Computed values

We ran Boltzmann equation in PET-OMAD, on a structure that the potential relaxed and DFT didn't on AlVO4 in Cmcm (temperature: 300) and found that its mean lattice thermal conductivity κL at room temperature (BTE, machine learning potential) is 21.73 W/mK, its largest eigenvalue of the κl tensor at room temperature (MLIP + BTE) is 23.89 W/mK, its MLIP-BTE phonon thermal conductivity at room temperature, minimised over all directions is 19.66 W/mK, its κL,max/κL,min at room temperature (MLIP, BTE) is 1.22, its direction-averaged LTC in the isotopically pure limit at room temperature (MLP-based phonon BTE) is 21.76 W/mK and its average phonon linewidth-to-frequency ratio at room temperature from the Boltzmann transport equation with a machine-learned interatomic potential is 0.97 %.
We ran Boltzmann equation in PET-MAD, on a structure that the potential relaxed and DFT didn't on CdIn₂GeP₄ in I4̄ (temperature: 300) and found that its mean lattice thermal conductivity κL at room temperature (BTE, machine learning potential) is 19.31 W/mK, its largest eigenvalue of the κl tensor at room temperature (MLIP + BTE) is 20.22 W/mK, its MLIP-BTE phonon thermal conductivity at room temperature, minimised over all directions is 17.48 W/mK, its κL,max/κL,min at room temperature (MLIP, BTE) is 1.16, its direction-averaged LTC in the isotopically pure limit at room temperature (MLP-based phonon BTE) is 20.08 W/mK and its average phonon linewidth-to-frequency ratio at room temperature from the Boltzmann transport equation with a machine-learned interatomic potential is 0.42 %.
When BiCuTeSe in Pnma (temperature: 300) is calculated with Boltzmann equation in PET-MAD, on a structure that the potential relaxed and DFT didn't, the mean lattice thermal conductivity κL at room temperature (BTE, machine learning potential) is 1.42 W/mK, the largest eigenvalue of the κl tensor at room temperature (MLIP + BTE) is 1.96 W/mK, the MLIP-BTE phonon thermal conductivity at room temperature, minimised over all directions is 0.80 W/mK, the κL,max/κL,min at room temperature (MLIP, BTE) is 2.44, the direction-averaged LTC in the isotopically pure limit at room temperature (MLP-based phonon BTE) is 1.42 W/mK and the average phonon linewidth-to-frequency ratio at room temperature from the Boltzmann transport equation with a machine-learned interatomic potential is 4.21 %.
We ran Boltzmann equation in PET-MAD, on a structure that the potential relaxed and DFT didn't on AgBe2AlTe4 in I-42m (temperature: 300) and found that its mean lattice thermal conductivity κL at room temperature (BTE, machine learning potential) is 6.65 W/mK, its largest eigenvalue of the κl tensor at room temperature (MLIP + BTE) is 6.98 W/mK, its MLIP-BTE phonon thermal conductivity at room temperature, minimised over all directions is 5.99 W/mK, its κL,max/κL,min at room temperature (MLIP, BTE) is 1.16, its direction-averaged LTC in the isotopically pure limit at room temperature (MLP-based phonon BTE) is 6.82 W/mK and its average phonon linewidth-to-frequency ratio at room temperature from the Boltzmann transport equation with a machine-learned interatomic potential is 1.04 %.
When silicon dioxide (SiO₂) in C2/c (temperature: 300) is calculated with Boltzmann equation in PET-MAD, on a structure that the potential relaxed and DFT didn't, the mean lattice thermal conductivity κL at room temperature (BTE, machine learning potential) is 3.69 W/mK, the direction-averaged LTC in the isotopically pure limit at room temperature (MLP-based phonon BTE) is 3.70 W/mK, the average phonon linewidth-to-frequency ratio at room temperature from the Boltzmann transport equation with a machine-learned interatomic potential is 1.80 %, the ratio of coherences' conductivity κC to total lattice thermal conductivity at room temperature (Boltzmann equation, machine-learned force field) is 23.00 %, the relative weight of the four-phonon channel in the scattering of phonons that carry heat, from MLIP-based Boltzmann transport at room temperature is 14.0 % and the mean free path above which phonons carry half of the heat at room temperature (Boltzmann transport, machine-learned potential) is 10.4 nm. Experiment gives SiO2 (amorphous, fused silica (transparent)) a thermal conductivity of 1.38 W/(m K).
When Ag2GaAlTe4 in I-42m (temperature: 300) is calculated with Boltzmann equation in PET-MAD, on a structure that the potential relaxed and DFT didn't, the mean lattice thermal conductivity κL at room temperature (BTE, machine learning potential) is 2.93 W/mK, the largest eigenvalue of the κl tensor at room temperature (MLIP + BTE) is 3.18 W/mK, the MLIP-BTE phonon thermal conductivity at room temperature, minimised over all directions is 2.42 W/mK, the κL,max/κL,min at room temperature (MLIP, BTE) is 1.31, the direction-averaged LTC in the isotopically pure limit at room temperature (MLP-based phonon BTE) is 2.95 W/mK and the average phonon linewidth-to-frequency ratio at room temperature from the Boltzmann transport equation with a machine-learned interatomic potential is 2.13 %.
When FeGa₂Al in P4̄2₁m (temperature: 300) is calculated with Boltzmann equation in PET-MAD, on a structure that the potential relaxed and DFT didn't, the mean lattice thermal conductivity κL at room temperature (BTE, machine learning potential) is 4.42 W/mK, the largest eigenvalue of the κl tensor at room temperature (MLIP + BTE) is 4.71 W/mK, the MLIP-BTE phonon thermal conductivity at room temperature, minimised over all directions is 3.85 W/mK, the κL,max/κL,min at room temperature (MLIP, BTE) is 1.22, the direction-averaged LTC in the isotopically pure limit at room temperature (MLP-based phonon BTE) is 4.45 W/mK and the average phonon linewidth-to-frequency ratio at room temperature from the Boltzmann transport equation with a machine-learned interatomic potential is 1.34 %.
When Cu₃TaTe₃Se in R3m (temperature: 300) is calculated with Boltzmann equation in PET-MAD, on a structure that the potential relaxed and DFT didn't, the mean lattice thermal conductivity κL at room temperature (BTE, machine learning potential) is 5.21 W/mK, the largest eigenvalue of the κl tensor at room temperature (MLIP + BTE) is 5.40 W/mK, the MLIP-BTE phonon thermal conductivity at room temperature, minimised over all directions is 5.12 W/mK, the κL,max/κL,min at room temperature (MLIP, BTE) is 1.05, the direction-averaged LTC in the isotopically pure limit at room temperature (MLP-based phonon BTE) is 5.27 W/mK and the average phonon linewidth-to-frequency ratio at room temperature from the Boltzmann transport equation with a machine-learned interatomic potential is 1.87 %.
When RbSr₂I₅ in Cmcm (temperature: 300) is calculated with Boltzmann equation in PET-MAD, on a structure that the potential relaxed and DFT didn't, the mean lattice thermal conductivity κL at room temperature (BTE, machine learning potential) is 0.44 W/mK, the largest eigenvalue of the κl tensor at room temperature (MLIP + BTE) is 0.74 W/mK, the MLIP-BTE phonon thermal conductivity at room temperature, minimised over all directions is 0.21 W/mK, the κL,max/κL,min at room temperature (MLIP, BTE) is 3.53, the direction-averaged LTC in the isotopically pure limit at room temperature (MLP-based phonon BTE) is 0.44 W/mK and the average phonon linewidth-to-frequency ratio at room temperature from the Boltzmann transport equation with a machine-learned interatomic potential is 4.19 %.
We ran Boltzmann equation in PET-MAD, on a structure that the potential relaxed and DFT didn't on InHf₂SbO₈ in Immm (temperature: 300) and found that its mean lattice thermal conductivity κL at room temperature (BTE, machine learning potential) is 21.38 W/mK, its largest eigenvalue of the κl tensor at room temperature (MLIP + BTE) is 28.39 W/mK, its MLIP-BTE phonon thermal conductivity at room temperature, minimised over all directions is 17.84 W/mK, its κL,max/κL,min at room temperature (MLIP, BTE) is 1.59, its direction-averaged LTC in the isotopically pure limit at room temperature (MLP-based phonon BTE) is 21.51 W/mK and its average phonon linewidth-to-frequency ratio at room temperature from the Boltzmann transport equation with a machine-learned interatomic potential is 1.14 %.
When InRh₃S₆ in I4₁/amd (temperature: 300) is calculated with Boltzmann equation in PET-MAD, on a structure that the potential relaxed and DFT didn't, the mean lattice thermal conductivity κL at room temperature (BTE, machine learning potential) is 9.31 W/mK, the largest eigenvalue of the κl tensor at room temperature (MLIP + BTE) is 10.22 W/mK, the MLIP-BTE phonon thermal conductivity at room temperature, minimised over all directions is 7.47 W/mK, the κL,max/κL,min at room temperature (MLIP, BTE) is 1.37, the direction-averaged LTC in the isotopically pure limit at room temperature (MLP-based phonon BTE) is 9.33 W/mK and the average phonon linewidth-to-frequency ratio at room temperature from the Boltzmann transport equation with a machine-learned interatomic potential is 0.62 %.
When NaCu₃Ge₂O₆ in C2/m (temperature: 300) is calculated with Boltzmann equation in PET-MAD, on a structure that the potential relaxed and DFT didn't, the mean lattice thermal conductivity κL at room temperature (BTE, machine learning potential) is 16.42 W/mK, the largest eigenvalue of the κl tensor at room temperature (MLIP + BTE) is 25.26 W/mK, the MLIP-BTE phonon thermal conductivity at room temperature, minimised over all directions is 11.15 W/mK, the κL,max/κL,min at room temperature (MLIP, BTE) is 2.27, the direction-averaged LTC in the isotopically pure limit at room temperature (MLP-based phonon BTE) is 16.82 W/mK and the average phonon linewidth-to-frequency ratio at room temperature from the Boltzmann transport equation with a machine-learned interatomic potential is 2.00 %.
When LiLuZnP₂ in P3m1 (temperature: 300) is calculated with Boltzmann equation in PET-MAD, on a structure that the potential relaxed and DFT didn't, the mean lattice thermal conductivity κL at room temperature (BTE, machine learning potential) is 7.78 W/mK, the largest eigenvalue of the κl tensor at room temperature (MLIP + BTE) is 8.41 W/mK, the MLIP-BTE phonon thermal conductivity at room temperature, minimised over all directions is 6.53 W/mK, the κL,max/κL,min at room temperature (MLIP, BTE) is 1.29, the direction-averaged LTC in the isotopically pure limit at room temperature (MLP-based phonon BTE) is 7.84 W/mK and the average phonon linewidth-to-frequency ratio at room temperature from the Boltzmann transport equation with a machine-learned interatomic potential is 1.59 %.
We ran Boltzmann equation in PET-MAD, on a structure that the potential relaxed and DFT didn't on CsCu3O2 in P-3m1 (temperature: 300) and found that its mean lattice thermal conductivity κL at room temperature (BTE, machine learning potential) is 1.19 W/mK, its largest eigenvalue of the κl tensor at room temperature (MLIP + BTE) is 1.49 W/mK, its MLIP-BTE phonon thermal conductivity at room temperature, minimised over all directions is 0.58 W/mK, its κL,max/κL,min at room temperature (MLIP, BTE) is 2.58, its direction-averaged LTC in the isotopically pure limit at room temperature (MLP-based phonon BTE) is 1.20 W/mK and its average phonon linewidth-to-frequency ratio at room temperature from the Boltzmann transport equation with a machine-learned interatomic potential is 3.93 %.
When cadmium gallate (CdGa₂O₄) in Fd3̄m (temperature: 300) is calculated with Boltzmann equation in PET-MAD, on a structure that the potential relaxed and DFT didn't, the mean lattice thermal conductivity κL at room temperature (BTE, machine learning potential) is 10.24 W/mK, the largest eigenvalue of the κl tensor at room temperature (MLIP + BTE) is 10.24 W/mK, the MLIP-BTE phonon thermal conductivity at room temperature, minimised over all directions is 10.24 W/mK, the κL,max/κL,min at room temperature (MLIP, BTE) is 1.00, the direction-averaged LTC in the isotopically pure limit at room temperature (MLP-based phonon BTE) is 10.36 W/mK and the average phonon linewidth-to-frequency ratio at room temperature from the Boltzmann transport equation with a machine-learned interatomic potential is 2.11 %.
We ran Boltzmann equation in PET-OMat, on a structure that the potential relaxed and DFT didn't on ZnV₂O₄ in Fd3̄m (temperature: 300) and found that its mean lattice thermal conductivity κL at room temperature (BTE, machine learning potential) is 17.39 W/mK, its largest eigenvalue of the κl tensor at room temperature (MLIP + BTE) is 17.39 W/mK, its MLIP-BTE phonon thermal conductivity at room temperature, minimised over all directions is 17.39 W/mK, its κL,max/κL,min at room temperature (MLIP, BTE) is 1.00, its direction-averaged LTC in the isotopically pure limit at room temperature (MLP-based phonon BTE) is 17.67 W/mK and its average phonon linewidth-to-frequency ratio at room temperature from the Boltzmann transport equation with a machine-learned interatomic potential is 1.41 %.
When magnesium silicon nitride (MgSiN₂) in Pna2₁ (temperature: 300) is calculated with Boltzmann equation in PET-MAD, on a structure that the potential relaxed and DFT didn't, the mean lattice thermal conductivity κL at room temperature (BTE, machine learning potential) is 50.09 W/mK, the largest eigenvalue of the κl tensor at room temperature (MLIP + BTE) is 51.66 W/mK, the MLIP-BTE phonon thermal conductivity at room temperature, minimised over all directions is 47.51 W/mK, the κL,max/κL,min at room temperature (MLIP, BTE) is 1.09, the direction-averaged LTC in the isotopically pure limit at room temperature (MLP-based phonon BTE) is 52.27 W/mK and the average phonon linewidth-to-frequency ratio at room temperature from the Boltzmann transport equation with a machine-learned interatomic potential is 0.45 %.
We ran Boltzmann equation in PET-MAD, on a structure that the potential relaxed and DFT didn't on ZnAs in Pbca (temperature: 300) and found that its mean lattice thermal conductivity κL at room temperature (BTE, machine learning potential) is 3.34 W/mK, its largest eigenvalue of the κl tensor at room temperature (MLIP + BTE) is 3.68 W/mK, its MLIP-BTE phonon thermal conductivity at room temperature, minimised over all directions is 2.82 W/mK, its κL,max/κL,min at room temperature (MLIP, BTE) is 1.30, its direction-averaged LTC in the isotopically pure limit at room temperature (MLP-based phonon BTE) is 3.36 W/mK and its average phonon linewidth-to-frequency ratio at room temperature from the Boltzmann transport equation with a machine-learned interatomic potential is 3.79 %. In the lab, it shows a thermal conductivity of 2 W/(m K) (295 K, total conductivity measured at 2-400 K).
When RbMgAs in P4/nmm (temperature: 300) is calculated with Boltzmann equation in PET-MAD, on a structure that the potential relaxed and DFT didn't, the mean lattice thermal conductivity κL at room temperature (BTE, machine learning potential) is 3.34 W/mK, the largest eigenvalue of the κl tensor at room temperature (MLIP + BTE) is 4.37 W/mK, the MLIP-BTE phonon thermal conductivity at room temperature, minimised over all directions is 1.29 W/mK, the κL,max/κL,min at room temperature (MLIP, BTE) is 3.40, the direction-averaged LTC in the isotopically pure limit at room temperature (MLP-based phonon BTE) is 3.40 W/mK and the average phonon linewidth-to-frequency ratio at room temperature from the Boltzmann transport equation with a machine-learned interatomic potential is 1.64 %.
We ran Boltzmann equation in PET-OMAD, on a structure that the potential relaxed and DFT didn't on Os₂ZrSn in Fm3̄m (temperature: 300) and found that its mean lattice thermal conductivity κL at room temperature (BTE, machine learning potential) is 22.41 W/mK, its largest eigenvalue of the κl tensor at room temperature (MLIP + BTE) is 22.41 W/mK, its MLIP-BTE phonon thermal conductivity at room temperature, minimised over all directions is 22.41 W/mK, its κL,max/κL,min at room temperature (MLIP, BTE) is 1.00, its direction-averaged LTC in the isotopically pure limit at room temperature (MLP-based phonon BTE) is 24.16 W/mK and its average phonon linewidth-to-frequency ratio at room temperature from the Boltzmann transport equation with a machine-learned interatomic potential is 0.36 %.
We ran Boltzmann equation in PET-OMat, on a structure that the potential relaxed and DFT didn't on CuHgO2 in C2/m (temperature: 300, grain: 50) and found that its mean lattice thermal conductivity κL at room temperature (BTE, machine learning potential) is 9.63 W/mK, its largest eigenvalue of the κl tensor at room temperature (MLIP + BTE) is 16.88 W/mK, its MLIP-BTE phonon thermal conductivity at room temperature, minimised over all directions is 1.62 W/mK, its κL,max/κL,min at room temperature (MLIP, BTE) is 10.40, its direction-averaged LTC in the isotopically pure limit at room temperature (MLP-based phonon BTE) is 9.71 W/mK and its average phonon linewidth-to-frequency ratio at room temperature from the Boltzmann transport equation with a machine-learned interatomic potential is 2.32 %.
We ran Boltzmann equation in PET-MAD, on a structure that the potential relaxed and DFT didn't on RbAgSe in P63/mmc (temperature: 300) and found that its mean lattice thermal conductivity κL at room temperature (BTE, machine learning potential) is 1.36 W/mK, its largest eigenvalue of the κl tensor at room temperature (MLIP + BTE) is 1.61 W/mK, its MLIP-BTE phonon thermal conductivity at room temperature, minimised over all directions is 0.85 W/mK, its κL,max/κL,min at room temperature (MLIP, BTE) is 1.89, its direction-averaged LTC in the isotopically pure limit at room temperature (MLP-based phonon BTE) is 1.37 W/mK and its average phonon linewidth-to-frequency ratio at room temperature from the Boltzmann transport equation with a machine-learned interatomic potential is 3.30 %.
When Hg₄BeTe₅ in I4̄ (temperature: 300) is calculated with Boltzmann equation in PET-MAD, on a structure that the potential relaxed and DFT didn't, the mean lattice thermal conductivity κL at room temperature (BTE, machine learning potential) is 1.12 W/mK, the direction-averaged LTC in the isotopically pure limit at room temperature (MLP-based phonon BTE) is 1.12 W/mK, the average phonon linewidth-to-frequency ratio at room temperature from the Boltzmann transport equation with a machine-learned interatomic potential is 5.35 %, the ratio of coherences' conductivity κC to total lattice thermal conductivity at room temperature (Boltzmann equation, machine-learned force field) is 7.48 %, the relative weight of the four-phonon channel in the scattering of phonons that carry heat, from MLIP-based Boltzmann transport at room temperature is 25.3 % and the mean free path above which phonons carry half of the heat at room temperature (Boltzmann transport, machine-learned potential) is 141.7 nm.
We ran Boltzmann equation in PET-MAD, on a structure that the potential relaxed and DFT didn't on Be₂Ge₅N₈ in Pnma (temperature: 300) and found that its mean lattice thermal conductivity κL at room temperature (BTE, machine learning potential) is 40.50 W/mK, its largest eigenvalue of the κl tensor at room temperature (MLIP + BTE) is 48.96 W/mK, its MLIP-BTE phonon thermal conductivity at room temperature, minimised over all directions is 30.28 W/mK, its κL,max/κL,min at room temperature (MLIP, BTE) is 1.62, its direction-averaged LTC in the isotopically pure limit at room temperature (MLP-based phonon BTE) is 47.76 W/mK and its average phonon linewidth-to-frequency ratio at room temperature from the Boltzmann transport equation with a machine-learned interatomic potential is 0.33 %.